Si8C3Ge5 in Cm, -1.2% biaxial strain in the (001) plane
functional: PBE+D3(BJ)
mean density of states in a window of roughly ±0.4 eV centred on EF: 0.166 states/eV per atom

CoAl3 in Pm-3m, -3% uniaxial strain along [111]
functional: r2SCAN
remark: without LO-TO splitting
highest Γ-point phonon frequency: 448 cm⁻¹

half-Heusler VRuSb in F-43m
functional: PET-OMat-S+D3(BJ) (machine-learned potential)
Hill-averaged shear modulus GH: 43.22 GPa
Young's modulus (Voigt–Reuss–Hill average): 119.0 GPa
C11: 224.4 GPa
C12: 129.2 GPa
C44: 40.53 GPa
Poisson's ratio νH in the Hill approximation: 0.377

Nb2Mo2Se5Te3 in Pm, #6, [001] axis strained uniaxially by -0.8%
functional: LDA
mean density of states in a window of roughly ±0.4 eV centred on EF: 0.429 states/eV per atom

Hf2Zr2C3N in R3m, +0.75% uniaxial strain along [0001]
functional: MACE-MPA-0 (machine-learned potential)
volume: 13 Å³/atom

W3MoSe6Te2 in Pmm2
functional: PET-OMat-S+D3(BJ) (machine-learned potential)
bulk modulus: 54 GPa

Li2SrTaNbO7 in I4mm, #107, [001] axis strained uniaxially by -1%
functional: MACE-MPA-0 (machine-learned potential)
volume: 12 Å³/atom

CuSbS2 in R3m
functional: PBEsol
formation energy per atom: -0.1 eV/atom
measured: CuSbS2 (Pnma): formation enthalpy -126.9 kJ/mol (powder, 298 K, EMF with a Cu+ solid electrolyte)